At the CHGNet 0.3.0 (machine-learned potential) level, SrCo$_{2}$P$_{2}$ (I4/mmm) (+1.6% axial strain along [001] at fixed cross-section) shows an energy difference ΔE with respect to the unstrained lattice of 0.862 meV atom⁻¹ and a stress along the uniaxial loading direction (positive for tension) of 1.050 GPa. At the PBEsol level, CdSnS$_{2}$ (I4/mcm) shows a unit-cell edge length c of 6.341 Å, a crystallographic density D$_{x}$ of 4.481 g/cc and a mean nearest-neighbour (NN) spacing of 2.631 Å. At the PET-OMAD-S+D3(BJ) (machine-learned potential) level, Sb$_{2}$Se$_{3}$ (antimony selenide) (Pnma) (under biaxial strain of +1% in the (100) plane) shows a V/N of 25 Å3/atom. When unstrained Sb2Se3 (Pnma) is measured, the volume is 27.09 Å³/atom (diffraction). At the PBEsol level, RuCoNi$_{3}$Al$_{5}$ (Amm2) (ε_[010] = +3%, uniaxial) shows an electronic density of states near the Fermi level (within about 0.2 eV) of 0.511 states/eV per atom, a spin polarization near the Fermi level of -5.13 % and a largest single-site spin moment (m$_{max}$) of 0.456 Bohr magnetons. At the PET-OMAD-S (machine-learned potential) level, TiNbN$_{2}$ (R$\bar{3}$m) shows an E$_{f}$ of -1.6 eV per atom. According to PBEsol, In4Ga2P3Sb3 (Cm) (-1.6% biaxial strain in the (001) plane) has a lattice parameter a of 13.85 Å, a lattice parameter b of 4.210 Å, a unit-cell edge length c of 12.31 Å, a crystallographic density D$_{x}$ of 5.383 g/cc, a mean nearest-neighbour (NN) spacing of 2.516 Å and a distance from gallium to the closest atom in its first coordination shell of 2.372 Å. According to PBEsol, BaSrHf2O6 (P4/mmm) has a calculated energy gap of 3.6 eV. According to PBEsol+D3(BJ), LiC (P$\bar{6}$m2) (remark: doubtful: it includes the strain energy of another functional's geometry) has a total-energy difference E − E_Immm of 1422 meV atom⁻¹. According to PET-OMAD-S (machine-learned potential), Tl$_{5}$GaBi$_{6}$ (I4/mmm) has an E$_{f}$ of 0.1 eV per atom. According to HSE06, CrMnTe$_{2}$ (P4/mmm) has a calculated energy gap of 0.0 eV. According to MACE-MPA-0 (machine-learned potential), KGaOSe (Pmm2) has a V/N of 23 Å3/atom. At the r²SCAN level, BiMn3F12 (Im-3m) shows a magnetization M of 0.8 μB/atom. At the PET-MAD-S 1.6 (machine-learned potential) level, GeSc$_{2}$Se$_{2}$Te$_{2}$ (Imm2) shows a lowest ω$_{opt}$(Γ) (< 0 if imaginary) of -89.30 cm⁻¹. At the PBE+D3(BJ) level, Ba$_{3}$Ge$_{2}$ (P4$_{3}$2$_{1}$2) shows a single-crystal elastic constant C33 of 58.16 GPa, a single-crystal elastic constant C44 of 21.48 GPa, a ν$_{H}$ of 0.271, a longitudinal wave speed c$_{L}$ in a polycrystal of 3.112 km s⁻¹, a S-wave velocity of the polycrystalline material of 1.744 km s⁻¹ and an elastic-constant Debye temperature T$_{D}$ of 176.9 K. According to PBE, CoNi$_{2}$Cu (C2/m) has a magnetization M of 0.7 μB/atom. At the r²SCAN level, ordered Na$_{1.5}$Li$_{0.5}$ZnS$_{2}$ (Imm2) shows a V/N of 20 Å3/atom. At the r2SCAN+rVV10 level, Sc$_{2}$Ge$_{2}$Te$_{5}$ (P$\bar{3}$m1) (under biaxial strain of +1% in the (11$\bar{2}$0) plane) shows an energy difference ΔE with respect to the unstrained lattice of 1.201 meV atom⁻¹ and an average in-plane stress (σ$_{xx}$ + σ$_{yy}$)/2 (tensile > 0) of 0.715 GPa. According to PBEsol, RuCoPtSi$_{6}$ (P$\bar{3}$m1) (P$\bar{3}$m1 ordering, 0% unlike pairs) has a crystallographic density D$_{x}$ of 6.724 g/cc, a mean nearest-neighbour (NN) spacing of 2.351 Å, a lattice parameter a of 3.833 Å and a unit-cell edge length c of 20.32 Å. At the r2SCAN+D3(BJ)-ATM level, HfTi$_{2}$VO$_{8}$ (Pm) (ε_[100] = +1.6%, uniaxial) shows a magnetization M of 0.1 μB/atom. At the LDA level, wurtzite cadmium telluride (ε_[1$\bar{1}$00] = +1%, uniaxial) shows an electron band mass of 0.06 m₀. Experiment gives unstrained CdTe (F-43m) an electron mass of 0.096 m_e. According to LDA, PbHfNAs (P3m1) has an electronic density of states near the Fermi level (within about 0.2 eV) of 0.375 states/eV per atom and an average electron speed at the Fermi level of 7.593 10⁵ m/s. According to PBE+U, Mn$_{2}$FeAs$_{2}$O$_{8}$ (P2$_{1}$/c) has an E$_{f}$ of -1.9 eV per atom. At the PBEsol level, ordered Sn$_{0.25}$Ge$_{0.375}$Si$_{0.375}$ (Cm) (ε_[100] = -2.4%, uniaxial) shows a lattice parameter a of 26.19 Å, a lattice parameter b of 4.128 Å, a unit-cell edge length c of 7.134 Å, a crystallographic density D$_{x}$ of 4.665 g/cc, a mean nearest-neighbour (NN) spacing of 2.426 Å and a distance from tin to the closest atom in its first coordination shell of 2.535 Å. According to PBE, ordered RuGe$_{0.125}$Si$_{0.875}$ (R3) (remark: doubtful: the gap is so narrow that the bands may be inverted) has a harmonic mean of the directional hole effective masses of 1.340 m₀. According to r²SCAN, Ta3NbO10 (Amm2) (at 1.5 GPa) has a calculated energy gap of 3.3 eV. At the r2SCAN+D3(BJ) level, HfSnSe$_{2}$Te$_{2}$ (Pm) (+2.4% biaxial (100) strain at constant perpendicular cell length) shows a mean nearest-neighbour (NN) spacing of 2.751 Å, a distance from tellurium to the closest atom in its first coordination shell of 2.920 Å and a first-shell Te bond distance (max.) of 2.975 Å. At the PBEsol level, Co$_{3}$NiGe$_{2}$Si$_{2}$ (Pm) shows a V/N of 12 Å3/atom. According to LDA, CsNiCl3 (R-3m) has a largest single-site spin moment (m$_{max}$) of 1.321 Bohr magnetons. When CsNiCl3 (P63/mmc) is measured, the ordered moment is 1.04 μB (for Ni, neutron scattering). At the PBEsol level, ordered CdSe$_{0.5}$Te$_{0.5}$ (P3m1) shows a total-energy difference E − E_R$\bar{3}$m of -100.8 meV atom⁻¹. According to PBEsol, MnCoPtPd (Pmm2) (ε_[100] = -0.5%, uniaxial) has an electronic density of states near the Fermi level (within about 0.4 eV) of 1.036 states/eV per atom and a largest single-site spin moment (m$_{max}$) of 3.557 Bohr magnetons. At the PBE level, LaPd$_{2}$Ga$_{3}$ (P6/mmm) (under biaxial strain of +1.2% in the (10$\bar{1}$0) plane) shows an electronic density of states near the Fermi level (within about 0.2 eV) of 0.407 states/eV per atom, an energy difference ΔE with respect to the unstrained lattice of 2.969 meV atom⁻¹ and an average in-plane stress (σ$_{xx}$ + σ$_{yy}$)/2 (tensile > 0) of 2.109 GPa. According to PBE, WS2 (P63/mmc) has a calculated min. direct gap of 1.837 eV. When WS2 (P63/mmc) is measured, the smallest direct gap is 1.98 eV (300 K, A exciton transition energy, exciton binding not added).